Calculated properties

Within PBEsol, Ge1 Hf2 O8 Sn1 [Cmmm] is found to have an electron effective mass of 0.34 electron masses.
Al1 Ga3 N4 [P-4m2] was studied in r2SCAN+D3(BJ), where its volume equals 11 Å³ per atom.
Experimentally, unstrained SrF2 (Fm-3m) has a volume of 15.54 Å³/atom (diffraction). Within MACE-MPA-0 (machine-learned potential), fluorite-type SrF2 (ε_biax = -1.2% in the (110) plane) is found to have a volume of 17 Å³ per atom.
Within MACE-MPA-0 (machine-learned potential), O6 Pb2 Sn1 Ti1 [P4/mmm] is found to have an elastic constant C44 of 80.18 GPa.
Se [C2/m] was studied in r2SCAN, where its mean Fermi velocity equals 5.967 10⁵ m/s.
Within PBE, L12 AgPt3 [Pm-3m] is found to have a formation energy of 0.0 eV per atom.
ScAlO3 perovskite [Pnma] (ε_biax = +1.2% in the (001) plane) was studied in PBE (remark: without LO-TO splitting), where its highest zone-center phonon equals 673 cm⁻¹.
Within LDA, S5 Se5 Sn3 Ti2 [P3m1] (remark: doubtful: the gap is so narrow that the bands may be crossed or inverted) is found to have a calculated band gap of 0.1 eV.
Within HSE06, HfWS4 [P-4m2] is found to have a calculated band gap of 0.0 eV.
A two-dimensional crystal of I3 P1 was studied in LDA, where its electron effective mass equals 0.45 electron masses.
Within PBE+U, O9 Pb3 Ti1 Zr2 [Amm2] is found to have a volume of 14 Å³ per atom.
F3 O1 V1 [P-42_1m] was studied in LDA+U (remark: doubtful: it includes the strain energy of another functional's geometry), where its energy relative to the Pnc2 structure equals -86.86 meV/atom.